{"formula": "potassium hexaiodotellurate", "sg": "I4/m", "xc": "GGA-PBEsol", "static dielectric constant κ": 12.7}
{"formula": "wurtzite lithium chloride", "lab value": "LiCl (Fm-3m): static permittivity = 11 (single crystal, 293 K, at 1 MHz)", "xc": "GGA-PBEsol", "static dielectric constant κ": 4.6}
{"formula": "MgCdHgTe3", "sg": "C2221", "xc": "GGA-PBEsol", "remark": "doubtful", "static dielectric constant κ": 13.7}
{"formula": "Ga2Al2AsSb3", "sg": "C2", "xc": "GGA-PBEsol", "remark": "doubtful", "static dielectric constant κ": 16.5}
{"formula": "hafnium silicate", "sg": "F4̄3m", "case": "+2.4% [110] uniaxial strain, lateral dimensions fixed", "lab value": "unstrained HfSiO4 (I41/amd): static permittivity = 9.71 (powder, LCR meter at 1 MHz)", "xc": "r²SCAN", "static dielectric constant κ": 3.8}
{"formula": "La2WO6", "sg": "Pmn21", "case": "-0.75% biaxial strain in the (001) plane", "xc": "GGA-PBEsol", "static dielectric constant κ": 21.4}
{"formula": "Li3TaS3Te", "sg": "R3m", "xc": "GGA-PBEsol", "static dielectric constant κ": 4.4}
{"formula": "sodium hydrogen selenide", "sg": "P2₁/m", "xc": "GGA-PBEsol", "static dielectric constant κ": 8.6}
{"formula": "MgZn5Te6", "sg": "P3m1", "xc": "GGA-PBEsol", "remark": "doubtful", "static dielectric constant κ": 10.9}
{"formula": "UBi2O6", "sg": "P-3m1", "xc": "r²SCAN", "static dielectric constant κ": 48.7}
{"formula": "Ca2AuP", "sg": "R3m", "xc": "N12", "remark": "doubtful", "static dielectric constant κ": 17.3}
{"formula": "NbLa₃O₇", "sg": "Pnma", "case": "(100) biaxial strain, ε∥ = +2.4%, ε⊥ = 0", "xc": "GGA-PBEsol", "static dielectric constant κ": 35.2}
{"formula": "NbLiS₂", "sg": "P6̄m2", "xc": "GGA-PBEsol", "remark": "doubtful", "static dielectric constant κ": 16.3}
{"formula": "Ta₂Na₂Se₃S", "sg": "P3m1", "xc": "GGA-PBEsol", "remark": "doubtful", "static dielectric constant κ": 13.4}
{"formula": "AlGa₂AsP₂", "sg": "C222₁", "xc": "GGA-PBEsol", "static dielectric constant κ": 12.6}
{"formula": "IrKSe₂", "sg": "P3̄m1", "xc": "GGA-PBEsol", "remark": "doubtful", "static dielectric constant κ": 12.0}
{"formula": "half-Heusler titanium cobalt antimonide", "xc": "GGA-PBEsol", "static dielectric constant κ": 30.5}
{"formula": "Ta₂LiNaS₄", "sg": "P3̄m1", "xc": "GGA-PBEsol", "static dielectric constant κ": 13.2}
{"formula": "Cd2Zn2S3Se", "sg": "P3m1", "case": "on the lattice of Mg2Zn2S3Se", "xc": "GGA-PBEsol", "remark": "doubtful", "static dielectric constant κ": 9.2}
{"formula": "Pb4CdS5", "sg": "I4", "xc": "GGA-PBEsol", "remark": "doubtful", "static dielectric constant κ": 86.9}
{"formula": "Ca4AsSe2Cl", "sg": "I4/mmm", "xc": "GGA-PBEsol", "remark": "doubtful", "static dielectric constant κ": 13.2}
{"formula": "CaC2", "sg": "P-1", "case": "started as P-1 (form 1)", "xc": "GGA-PBEsol", "static dielectric constant κ": 9.8}
{"formula": "osmium tetraphosphide", "sg": "C222₁", "xc": "GGA-PBEsol", "remark": "doubtful", "static dielectric constant κ": 23.4}
{"formula": "delta-vanadyl phosphate", "case": "+2% [001] uniaxial strain, lateral dimensions fixed", "xc": "r²SCAN", "static dielectric constant κ": 11.2}
{"formula": "Ba2HFBr2", "sg": "P-4m2", "xc": "GGA-PBEsol", "static dielectric constant κ": 9.1}
{"formula": "Ba2Pd2TeSeO12", "sg": "C2", "xc": "GGA-PBEsol", "static dielectric constant κ": 11.2}
{"formula": "Tl2LiAlH6", "sg": "Fm-3m", "xc": "GGA-PBEsol", "static dielectric constant κ": 62.2}
{"formula": "AuYO₂", "sg": "P6₃/mmc", "case": "(0001) biaxial strain, ε∥ = +1%, ε⊥ = 0", "xc": "GGA-PBEsol", "static dielectric constant κ": 12.3}
{"formula": "K2TeCl4I2", "sg": "I4/m", "xc": "GGA-PBEsol", "static dielectric constant κ": 8.7}
{"formula": "K2UO4", "sg": "I4/mmm", "case": "+3% biaxial strain in the (100) plane", "xc": "r²SCAN", "static dielectric constant κ": 13.9}
{"formula": "CsGeN", "sg": "P4/nmm", "xc": "GGA-PBEsol", "static dielectric constant κ": 6.9}
{"formula": "AlBaGeH", "sg": "P3m1", "case": "+1.5% [0001] uniaxial strain, lateral dimensions fixed", "xc": "GGA-PBEsol", "remark": "doubtful", "static dielectric constant κ": 20.4}